Calculated properties

r2SCAN+rVV10 predicts that BaIn2BiSb (P2/m) has a volume of 36 Å³/atom. r2SCAN+rVV10 predicts that AgO (No. 131) has a volume of 14 Å³/atom. Experimentally, AgO (C2/c) has a volume of 13.33 Å³/atom (diffraction). r²SCAN predicts that Ga<sub>5</sub>Fe<sub>12</sub>V<sub>6</sub>Ge (No. 65) has a volume of 12 Å³/atom. r²SCAN predicts that WVN<sub>3</sub> (No. 70) has a volume of 10 Å³/atom. GGA-PBEsol gives Cr<sub>2</sub>YSi<sub>2</sub>C (No. 123) a volume of 13 Å³/atom. GGA-PBEsol gives AuCu<sub>4</sub>Pd<sub>5</sub>Ni<sub>2</sub> (No. 123) a volume of 13 Å³/atom. r²SCAN gives Mo<sub>2</sub>InN<sub>3</sub> (No. 166) a volume of 12 Å³/atom. r²SCAN gives Ti<sub>2</sub>Pb<sub>3</sub>O<sub>7</sub> (No. 139) a volume of 13 Å³/atom. GGA-PBEsol gives WB2 (Cmcm) a volume of 9 Å³/atom. In the lab, WB2 (P6/mmm) shows a volume of 8.03 Å³/atom (diffraction). r2SCAN+U+rVV10 gives CoSbF<sub>6</sub> (No. 2) a volume of 13 Å³/atom. r2SCAN+rVV10 predicts that AgGaSnO2 (P-3) has a volume of 15 Å³/atom. r²SCAN gives Ba<sub>2</sub>LiBrO<sub>6</sub> (No. 225) a volume of 13 Å³/atom.